(100) LiNiPdSb surface (P4/nmm), non-spin-polarized by DFT (r2SCAN) -> surface energy 0.87 J/m2
CsHg2Cl5 (P21/m), (001) surface by r2SCAN+rVV10 -> ionization potential 7.00 eV
(111) NaInPb₂ surface (P4/mmm) by DFT (r2SCAN) -> work function 3.59 eV
ScIr₂O₆ (P3̄1m) by DFT (r2SCAN) -> variation of reflectance R with polarisation at 633 nm 0 points, imaginary part of the interband dielectric function averaged over 800–2500 nm 9.8, average 700–1350 nm optical absorption per particle volume for a small spherical nanoparticle in water 18.7 μm² per μm³, average 400–700 nm optical absorption per particle volume for a small spherical nanoparticle in water 4.4 μm² per μm³
CaV2O4 (P21), double counting: following, kelvin: 600 by PBEsol+DMFT at 600 K, paramagnetic -> energy gap from paramagnetic DMFT 0.0 eV, largest persistent on-site moment along one axis in the paramagnetic DMFT solution 1.90 μB, largest unscreened (instantaneous) local moment along one axis within DMFT 2.14 μB [experiment: CaV2O4 (Pnma): optical gap = 0.07 eV (onset of optical conductivity, optical conductivity from reflectivity)]
GeS₂ (C2/c), carriers: holes by HSE06 with spin-orbit coupling where it matters, at 300 K -> HSE06 density-of-states hole mass mdh 3.05 m_e
ordered Hg₀.₅Cd₀.₅InSbTe (C2), temperature: 300 by Boltzmann equation in PET-MAD, on a structure that the potential relaxed and DFT didn't -> off-diagonal fraction κOD/κL at 300 K (phonon Boltzmann transport, MLFF) 6.14 %, Γ_4ph/Γ_total of heat-carrying modes (300 K, BTE, ML potential) 23.5 %, phonon mean free path at 50% cumulative lattice thermal conductivity at 300 K (BTE, machine-learning potential) 50.8 nm, lattice thermal conductivity along the a axis at 300 K from the Boltzmann transport equation with a machine learning interatomic potential 1.32 W/mK, lattice thermal conductivity along the b axis at 300 K from the Boltzmann transport equation with a machine-learning potential 1.09 W/mK, c-axis κ_lat at 300 K from Boltzmann transport with a machine-learned force field 1.29 W/mK
CaTiO₃ (Pbcm) by r2SCANh -> εs 130.6 [experiment: CaTiO3 (Pnma): static permittivity = 170 (300 K, low-frequency dielectric measurement)]
Sc₂WO₆ (P321), gap: HSE06, wavelength: 193, period: 100, width: 30, height: 150 by Meep, on r2SCAN with the gap of HSE06 -> 193 nm extinction ratio as a wire-grid polarizer 37.5 dB, TM transmittance of the wire-grid polarizer at 193 nm 26 %
LiSc5Zr3N9 (Cm) by DFT (r2SCAN) -> volume 11.5 Å³/atom
OsIr (Pmma) by DFT (r2SCAN) -> magnetic moment per atom 0.00 μ_B/atom
CaO by DFT (r2SCAN) -> mass density 3.38 g/cm3, formation energy with respect to competing phases -965 meV per atom, energy of cohesion 5.68 eV atom⁻¹ [experiment: density = 3.3 g/cm³ (lime, cubic), cohesive energy = 1062 kJ/mol (standard enthalpy of atomisation)]
Cr₄Ti₅GeO₁₈ (P1) by HSEsol -> ε∞ 5.27, lowest optical phonon frequency at Γ 145 cm⁻¹, highest Γ-point phonon frequency including LO–TO splitting 881 cm⁻¹, static birefringence 2.05, lowest polar transverse optical phonon frequency ωTO 149 cm⁻¹
Sr₃BN₃ (P4/mmm), temperature: 300 by Boltzmann equation in r2SCAN -> direction-averaged lattice contribution to the thermal conductivity at 300 K from Boltzmann transport theory at the r2SCAN level 4.79 W/mK, minimum principal component of κph(300 K) from the BTE at the r²SCAN level 3.32 W/mK, κL anisotropy (max/min) at 300 K from the r²SCAN phonon BTE 1.67, average phonon linewidth-to-frequency ratio at 300 K from the Boltzmann transport equation with r2SCAN 2.68 %, ratio of coherence conductivity κc to total lattice thermal conductivity κL at 300 K (BTE with the r2SCAN functional) 3.46 %
stishovite (SiO₂) (P4₂/mnm) by HSE06, of the electrons alone, at long wavelengths -> refractive index n 1.798, birefringence Δn 0.046 [experiment: refractive index = 1.8 (stishovite, at 589 nm, single value), size of the birefringence = 0.027 (stishovite, at 589 nm, uniaxial positive)]
famatinite-type In₀.₂₅Ga₀.₇₅N by hybrid DFT (HSE06) -> computed minimum direct band gap 2.17 eV, mass density 6.42 g/cm3, formation energy with respect to competing phases 58 meV per atom [experiment: In0.25Ga0.75N (alloy, wurtzite, P63mc): band gap = 2.71 eV (film, spectroscopic ellipsometry)]